DFT results

[SOGGA] ordered Hg0.75Zn0.25Se (space group Amm2), +1.5% biaxial strain in the (100) plane: computed band gap = 0.0 eV
[r2SCAN] Ni3In4Sn (space group P4mm), +2.25% uniaxial strain along [110]: unit-cell edge length a = 3.152 Å, unit-cell edge length c = 14.71 Å, density = 8.569 g/cc, average nearest-neighbor distance = 2.751 Å, min. Sn–1NN distance = 2.713 Å, maximum distance from Sn to its first-shell neighbors = 2.757 Å
[PBEsol] Ag2CoLa4 (space group C2/m), at 8 GPa: average volume per atom = 22 Å^3/atom
[r2SCAN] AlGa4N2As3 (space group R3m), +2% biaxial strain in the (0001) plane: average DOS within approximately ±0.2 eV of the Fermi level = 0.061 states/eV per atom, energy relative to the unstrained structure = 8.205 meV/atom, direction-averaged in-plane stress σip (positive for tension) = 3.639 GPa
[r2SCAN] VWNb2O8 (space group Cmmm) (remark: not the ground state): computed band gap = 0.0 eV
[WC] LiCrSe2 (space group P-3m1): largest on-site spin moment = 2.760 Bohr magnetons, magnetocrystalline anisotropy energy (positive for an easy axis) = 0.007 meV/atom, K_MCA (> 0 for an easy axis) = 0.067 MJ/m³, orbital magnetic moment μL of the most magnetic species = 0.002 Bohr magnetons
[PBEsol] tetragonal IrV: elastic Debye temperature θD = 421.5 K
[GFN1-xTB (tight binding)] WNb6 (space group R-3): minimum optical phonon frequency ω_min at the Γ point (imaginary modes negative) = 77.21 cm-1
[SevenNet-0 (machine-learned potential)] Ga5Ir2Ba (space group Immm): Hill-averaged shear modulus GH = 10.68 GPa, Young's modulus (Voigt–Reuss–Hill average) = 29.98 GPa, Poisson's ratio (Voigt–Reuss–Hill average) = 0.403, polycrystalline longitudinal elastic wave velocity vl = 2.736 km s⁻¹, transverse elastic wave velocity in the polycrystal = 1.102 km s⁻¹, elastic Debye temperature θD = 135.7 K
[r2SCAN] AlPd3Ag5 (space group Imm2), -1.2% biaxial strain in the (010) plane: average volume per atom = 16 Å^3/atom
[PBEsol+DMFT] full-Heusler GaMnCo2, -1.6% uniaxial strain along [110]: computed band gap = 0.0 eV; vs expt.: unstrained GaMnCo2 (Fm-3m): band gap = 0 eV (a metal, no gap)
[PBEsol] Sr2CPNIBr (space group Pm), on the lattice of Ba2CPNIBr (remark: doubtful): directionally averaged hole effective mass (harmonic mean) = 1.793 m0
[PBEsol] A15 V3Si (space group Pm-3n), -0.75% uniaxial strain along [111]: average volume per atom = 13 Å^3/atom; vs expt.: unstrained V3Si (Pm-3n): volume = 13.03 Å³/atom (diffraction)
[r2SCAN] AlRu2Nb (space group P4/mmm): formation energy from the elements = -0.7 eV atom⁻¹
[LDA] LiGeBiTe3 (space group P3m1) (remark: doubtful): CBM effective mass = 0.24 m0
[Stillinger-Weber (force field)] ZnCd6S2Se5 (space group R3m), -3.6% biaxial strain in the (0001) plane, other dimensions held: energy relative to the unstrained structure = 31.97 meV/atom, direction-averaged in-plane stress σip (positive for tension) = -5.737 GPa
[MACE-MPA-0 (machine-learned potential)] ordered Ta0.5Nb0.5Mo (space group Pmmm), -3% biaxial strain in the (010) plane, other dimensions held: minimum optical phonon frequency ω_min at the Γ point (imaginary modes negative) = 167.0 cm-1
[HSE06] NiTaB (space group Cmcm), at 2 GPa: computed band gap = 0.0 eV
[PBEsol] Pt5Yb (space group P6/mmm): formation energy from the elements = -0.6 eV atom⁻¹
[r2SCAN] Pt4NdBa (space group F-43m): average volume per atom = 20 Å^3/atom
[rev-vdW-DF2] Ir2I5Br (space group Cm): average volume per atom = 33 Å^3/atom
[LDA] TaCo6Ti5 (space group Cmmm): average DOS within approximately ±0.4 eV of the Fermi level = 1.339 states/eV per atom, largest on-site spin moment = 0.001 Bohr magnetons
[r2SCAN] FeZn2Al6 (space group P-62m), +1% biaxial strain in the (0001) plane: average volume per atom = 15 Å^3/atom
[MEAM (force field)] CuPt7 (space group Fm-3m), +2% uniaxial strain along [111]: average volume per atom = 15 Å^3/atom; vs expt.: unstrained CuPt7 (Fm-3m): volume = 14.77 Å³/atom (diffraction)
[HSE06] V4C2GaSn (space group P-6m2): average DOS within approximately ±0.2 eV of the Fermi level = 0.403 states/eV per atom, Hill-averaged shear modulus GH = 114.6 GPa, Young's modulus (Voigt–Reuss–Hill average) = 286.3 GPa, c11 = 324.6 GPa, c12 = 104.8 GPa, c13 = 136.6 GPa
[HSE06] Mn3Pt2PdNi6 (space group Pmm2): computed band gap = 0.0 eV
[r2SCAN+D3(BJ)] C4H7BrINS2 (space group Cc), at 3 GPa: unit-cell edge length a = 14.43 Å, b = 5.705 Å, unit-cell edge length c = 11.35 Å, density = 2.931 g/cc, average nearest-neighbor distance = 1.380 Å, min. H–1NN distance = 1.081 Å; vs expt.: C4H7BrINS2 (Cc): a = 15.687, b = 5.807, c = 12.675 Å (293 K, X-ray diffraction, on the paper's own axes)
[DSH+SOC] Hg7O3Cl2 (space group Pbcm), -2% biaxial strain in the (001) plane: computed Eg (direct) = 2.253 eV
[MS-B86bl] ZnAuPt2Ba4 (space group P-6m2), +2.4% biaxial strain in the (11-20) plane: average DOS within approximately ±0.2 eV of the Fermi level = 0.715 states/eV per atom
[PBEsol] wurtzite MgS (space group P63mc), started as wurtzite: c33 = 77.88 GPa, c44 = 17.68 GPa, relative total energy (P63mc phase taken as zero) = -8.45 meV/atom, Poisson's ratio (Voigt–Reuss–Hill average) = 0.361, polycrystalline longitudinal elastic wave velocity vl = 6.279 km s⁻¹, transverse elastic wave velocity in the polycrystal = 2.927 km s⁻¹
[PBEsol] GaAu2PdSc4 (space group R-3m): formation energy from the elements = -0.8 eV atom⁻¹
[PET-OMat-S+D3(BJ) (machine-learned potential)] In2Ga2Te3Se3 (space group Cm): minimum optical phonon frequency ω_min at the Γ point (imaginary modes negative) = 20.95 cm-1